formula  space group  system  theory  atomic volume [Å3/atom]  measured
ZrTiP2O  C2/m  -  DFT (PBEsol)  17  -
Al2WZn  I-4m2, #119  -  PET-OMat-S (machine-learned potential)  15  -
AlAs4GaIn4P2  Cm, #8  +1.5% biaxial strain in the (001) plane  DFT (PBEsol)  26  -
AgHfZr  P4/nmm, #129  -  DFT (PBEsol)  20  -
stannite-type Cu2S4SnZn  -  -1.5% uniaxial strain along [100]  DFT (r2SCAN)  20  unstrained Cu2S4SnZn (I-4): volume 20.02 Å³/atom (293 K, diffraction)
LiRu2Si  Fm-3m, #225  -  DFT (PBEsol)  12  -
AgCdLaSb2  P3m1, #156  at 4 GPa  DFT-LDA  26  -
Br2Cl4GeRbSc  C2, #5  -  DFT (PBEsol)  32  -
CaPtRuSi2  I-4m2, #119  -  MACE-MPA-0 (machine-learned potential)  17  -
Pd3Ti2  C2/m, #12  -  DFT (r2SCAN)  15  Pd3Ti2 (Cmcm): volume 15.33 Å³/atom (diffraction)
AsBr3Sr3  Pm-3m, #221  -  SG4  34  -
CuNiSb2  P-3m1, #164  +2% biaxial strain in the (11-20) plane  DFT (PBEsol)  18  unstrained CuNiSb2 (P-3m1): volume 18.26 Å³/atom (diffraction)
Si2Sn  P3m1, #156  +1.2% biaxial strain in the (0001) plane  SevenNet-0 (machine-learned potential)  25  -
AuMnNbTi  Cmm2, #35  -  DFT (PBEsol)  16  -
FeSSe  Pmn21, #31  -  SOGGA  14  -
Pd5Ag3  Cmmm  -  DFT (r2SCAN)  16  -